Calculated properties

half-Heusler LuPtSb (space group F-43m), (111) surface / r2SCAN+rVV10 (remark: may be polar) / surface energy per unit area 1.72 J m⁻²
β-AgVO3 (space group Cm) / r2SCAN / V/N 12.5 Å³ per atom; vs experiment: AgVO3 (C2/c): volume 14.08 Å³/atom (diffraction)
CuGeSiP3 (space group Cm), (010) surface / LDA / surface energy per unit area 0.98 J m⁻²
SrICl (space group Pnma), point defect Hᵢ / r2SCAN+rVV10, against HSE06's band edges / depth ΔE of the deepest defect level from the closer of E_c and E_v 2.17 eV / donor ionisation energy (E_C − E_D) 2.17 eV / acceptor ionisation energy (E_A − E_V) 2.62 eV / formation energy of H_i⁺ at the VBM 0.25 eV
cubic SrZrO₃ (space group Pm3̄m) / HSE06 / calculated energy gap 4.87 eV
La24Ga7SbO48 (space group Cm) / PBEsol / enthalpy of formation -3.10 eV atom⁻¹
LiRh₂Sb (space group Fm3̄m), (2 2 1) facet / r2SCAN / surface energy per unit area 1.32 J m⁻²
Bi₁₆AuSc₁₅S₄₈ (space group R3), (011̄5) facet / r2SCAN (remark: may be polar) / surface energy per unit area 0.54 J m⁻²
Mg₂ZnSe₂S (space group Cmc2₁) / r2SCANh / enthalpy of formation -1.34 eV atom⁻¹
monoclinic NiP₂ / HSE06 / calculated minimum direct band gap 1.44 eV; vs experiment: optical gap 0.73 eV (298 K)
LaCu₁₁Al (space group C2/m) / r2SCAN / enthalpy of formation -0.11 eV atom⁻¹
NdNiAl (space group P6̄2m) / r2SCAN / modulus of rigidity (G) 37 GPa / elastic modulus 98 GPa